Calculations on cubic V (Im-3m) (+1.5% [111] uniaxial strain, lateral dimensions fixed) with TASK yield an electronic density of states near the Fermi level (within about 0.2 eV) of 1.629 states/eV per atom, an avg. Fermi velocity v_F of 4.244 10⁵ m/s, a polarization-averaged intraband plasma energy of 8.247 eV, a basal-plane Drude plasma energy ħω_p of 8.212 eV, a ħω_p,c of 8.316 eV and a product of resistivity and electron mean free path, averaged over directions of 3.586 10⁻¹⁶ Ω m². When unstrained V (Im-3m) is measured, the plasma energy is 5.16 eV (Drude fit by eye to infrared optical constants), the plasma energy is 4.9 eV (295 K, Drude fit) and the plasma energy is 5.29 eV (from infrared Drude fit, optical).